Calculated properties

crystal	symmetry	case	method	remark	result	observed
ScAlN$_2$	P4/mmm, #123	-	GW (G₀W₀@PBE)	-	calculated band gap 1.74 eV	-
hcp elemental rubidium	P6$_3$/mmc, #194	-	PBEsol+D3(BJ)	-	volume 79.4 A^3/atom	Rb (Im-3m): volume 88.56 Å³/atom (90 K, diffraction)
Au	Fm-3m	at 3 GPa	PET-OMAD-S (machine-learned potential)	-	volume 16.6 A^3/atom	Au (Fm-3m) at ambient pressure: volume 16.96 Å³/atom (diffraction)
WMoNSi	Pmm2, #25	-	DFT-r2SCAN	-	ρ$_{calc}$ 10.47 g/cc; mean distance to the closest neighbouring atom 2.265 Å; lattice parameter a 2.786 Å; cell length b 2.978 Å; unit-cell parameter c 6.155 Å; mean bond length between the N site and its 6 nearest neighbours 2.168 Å	-
rhombohedral sodium azide	-	input structure in space group R3m	DFT-r2SCAN	doubtful	E$_{form}$ -0.18 eV atom⁻¹	formation enthalpy 21.7 kJ/mol (298.15 K)
TaTiNbN$_3$	I4mm, #107	-	DFT-r2SCAN	-	E$_{form}$ -1.36 eV atom⁻¹	-
Na3ScIn2S6	C2/m	-	DFT-HSE06	-	calculated band gap 2.92 eV	-
NbRuNiAl	P4mm	-	AM05	-	E$_{form}$ -0.39 eV atom⁻¹	-